Simulation summary

With PBE0, we obtain for CdI2-type tin diselenide (+2.4% (0001) biaxial strain, out-of-plane dimension fixed) a computed minimum vertical band gap of 1.647 eV. Experiment gives unstrained SnSe2 (P-3m1) a smallest direct gap of 1.62 eV (optical measurement).

Calculations on CsCl-type rubidium iodide with GW (G0W0 from LDA) yield a computed electronic band gap of 5.2 eV. Measurements on RbI (rocksalt, Fm-3m) find a band gap of 6.1 eV.

With HSE06@PBE, we obtain for As3Ga4In4P5 (Cm) (Cm-ordered, unlike-pair fraction 58%) a computed minimum vertical band gap of 0.917 eV.

With HSE03, we obtain for CuLaO6Ti2 (P4/mmm) a computed electronic band gap of 2.7 eV.

Calculations on In2N5Sc2Y (Imm2) with DFT-r2SCAN yield a modulus of rigidity (Hill average) of 117.1 GPa, a Young's modulus (Voigt–Reuss–Hill average) of 291.4 GPa, a Poisson's ratio from the Hill-averaged bulk and shear moduli of 0.244, a vL (polycrystal) of 7.388 km s⁻¹ and a vt (polycrystal) of 4.300 km s⁻¹.

Calculations on a 2D slab of NbTe4W with DFT-PBE yield a min. optical phonon freq. at Γ (imag. as negative) of 66.43 cm^-1.

With DFT-PBEsol, we obtain for AlNb2O8Sc (C222) (biaxial ε∥ = +3.6%, (010) plane) (remark: doubtful) an electron effective mass of 0.49 m_e.

Calculations on ZB gallium arsenide (+1.5% (110) biaxial strain, out-of-plane dimension fixed) with DFT-PBE yield a mean distance to the closest neighbouring atom of 2.508 angstrom, a shortest bond length from As to its first coordination sphere of 2.508 angstrom and a maximum first-shell As–neighbour separation r_max of 2.520 angstrom.

Calculations on SnSi2O6 (C222) (-1.2% uniaxial strain along [010]) with rigid-ion Morse (force field) yield a cell volume per atom of 17 A^3/atom.

Calculations on C5Si4Ti (R3m) with MACE-MPA-0 (machine-learned potential) (remark: without LO-TO splitting) yield a maximum zone-center phonon frequency (no LO-TO splitting) of 811 cm^-1.

With DFT-r2SCAN, we obtain for ordered Si1.5Ge1.5N4 (Pm) an electron effective mass of 0.37 m_e.

With DFT-PBEsol, we obtain for a sheet of GeBi2Te4 (+1% biaxial strain in its plane) a mean distance to the closest neighbouring atom of 3.009 angstrom, a z_max − z_min of the atomic positions of 11.01 angstrom, a shortest bond length from Bi to its first coordination sphere of 3.035 angstrom and a maximum first-shell Bi–neighbour separation r_max of 3.228 angstrom.